DFT results

DFT-HSE06 run on rhombohedral Mg3Cd4S5Se2 (R3m), at the lattice parameters of Mg3Zn4S5Se2 finished: calculated energy gap = 2.92 eV
DFT (LDA) run on orthorhombic MnFe2Ga3 (Cmmm) (remark: doubtful: it includes the strain energy of another functional's geometry) finished: formation energy per atom = -0.09 eV per atom
DFT-PBEsol run on LaAuS2 (P21/m), +3.6% uniaxial strain along [100] finished: V/N = 30.8 Å3/atom
HSE06+D3(BJ) run on trigonal W2Mo2S7Se (P3m1), -0.75% (0001) biaxial strain finished: calculated lowest direct bandgap = 1.959 eV, E(ε) − E(0) = 1.992 meV atom⁻¹, avg. in-plane stress (+ = tension) = -2.542 GPa
WC run on Ir7Cu (Fm-3m), on the lattice of Pt7Cu (remark: doubtful) finished: DOS near EF (about ±0.2 eV) = 1.465 states/eV per atom
DFT-PBEsol run on CaSnO3 (Cmcm) finished: V/N = 12.2 Å3/atom [expt.: CaSnO3 (Pm-3m): volume 10.97 Å³/atom (diffraction)]
DFT-r2SCAN run on cubic Cs2PtF6 (caesium hexafluoroplatinate(IV)) (Fm-3m) finished: V/N = 20.3 Å3/atom
DFT (LDA) run on monoclinic Cd2Sb2O7 (cadmium pyroantimonate) (C2/m) (remark: doubtful: it relaxed to a cell whose proportions differ from the given one's by over 8%) finished: V/N = 14.9 Å3/atom
DFT-r2SCAN run on monoclinic YNi3ZnAl (P2/m) finished: V/N = 14.5 Å3/atom
HISS run on rhombohedral NaYIn2Br6 (R3), under +3.6% shear between [0001] and [11-20] finished: calculated energy gap = 4.53 eV
SevenNet-0+D3(BJ) (machine-learned potential) run on tetragonal Sr2ZnTe2F2 (P-4m2) finished: formation energy per atom = -2.33 eV per atom
DFT-PBEsol run on rhombohedral Ag3SeF (R3) finished: V/N = 19.4 Å3/atom
DFT-PBEsol run on tetragonal CaPdN (P4_2/mmc) finished: bulk resistivity at room temperature = 6.3 uOhm cm
DFT-r2SCAN run on TaNi2P2 (P-3m1) finished: product of resistivity and electron mean free path along the c direction = 8.558 10⁻¹⁶ Ω m²
Hartree-Fock run on trigonal GaBNP (P3m1), (10-10) biaxial strain, ε∥ = -4.5%, ε⊥ = 0 finished: calculated lowest direct bandgap = 8.193 eV
DFT-r2SCAN run on cubic ordered MgS0.25Se0.75 (Pm-3m), pressure: 3 GPa (remark: without LO-TO splitting) finished: ω_max(Γ) = 262 cm⁻¹
SevenNet-0 (machine-learned potential) run on cubic ScIrCoGa (F-43m) finished: formation energy per atom = -0.66 eV per atom
GLLB-SC run on monoclinic BeZnS2 (Cm) finished: harmonic mean of the directional hole effective masses = 0.530 m_0
DFT (LDA) run on Y2Ir2In (Immm), -3% biaxial strain in the (100) plane finished: DOS near EF (about ±0.2 eV) = 0.666 states/eV per atom, E(ε) − E(0) = 21.94 meV atom⁻¹, avg. in-plane stress (+ = tension) = -5.947 GPa
DFT-PBEsol run on B6P (R-3m) finished: effective mass of electrons = 0.37 m_0
r2SCAN+rVV10+SOC run on Ta4NiIr7 (C2/m), -2% biaxial strain in the (001) plane finished: DOS near EF (about ±0.4 eV) = 0.517 states/eV per atom, E(ε) − E(0) = 21.66 meV atom⁻¹, avg. in-plane stress (+ = tension) = -12.13 GPa
DFT-r2SCAN run on Sc2NbB6 (P6/mmm) finished: C33 = 421.7 GPa, C44 = 240.9 GPa, Poisson's ratio from the Hill-averaged bulk and shear moduli = 0.117, longitudinal sound speed in the polycrystalline material = 10.74 km/s, transverse wave speed cT in a polycrystalline solid = 7.072 km/s, θD from elastic constants = 1083 K
MACE-MPA-0 (machine-learned potential) run on monoclinic LaGaSeS (Pm) (remark: without LO-TO splitting) finished: ω_max(Γ) = 205 cm⁻¹
PBEsol+DMFT run on Heusler Ru2MnGa (Fm-3m) (remark: not the ground state) finished: highest long-lived on-site d-electron moment in the paramagnetic (PM) phase = 2.840 Bohr magnetons, highest instantaneous on-site magnetic moment of the d electrons = 3.164 Bohr magnetons